- monoclinic cobalt phosphoselenide (CoPSe) [P2$_{1}$/c]: HSE06 computed smallest valence-to-conduction band gap at the same k-point 1.547 eV
- monoclinic tin(IV) selenide (SnSe$_{2}$) [P2$_{1}$/c]: HSE06+D3 computed smallest valence-to-conduction band gap at the same k-point 2.280 eV [experiment: SnSe2 (P-3m1): smallest direct gap = 1.62 eV (optical measurement)]
- orthorhombic ZrAu$_{3}$ [Pmmn], +1.5% biaxial strain parallel to (010): EAM (force field) (remark: doubtful: it relaxed to a cell whose proportions differ from the given one's by over 8%) E(ε) − E(0) 3.641 meV atom⁻¹, average in-plane normal stress (+ tensile, − compressive) 2.082 GPa
- trigonal Cd$_{3}$ZnSeTe$_{3}$ [P3m1]: LDA lowest photon energy hν with α ≥ 10 μm⁻¹ 2.234 eV, reflectance R at λ = 589 nm 29.81 %, RI at 589 nm 3.355, k (589 nm) 0.394, RI at 193 nm 1.414, k (193 nm) 2.232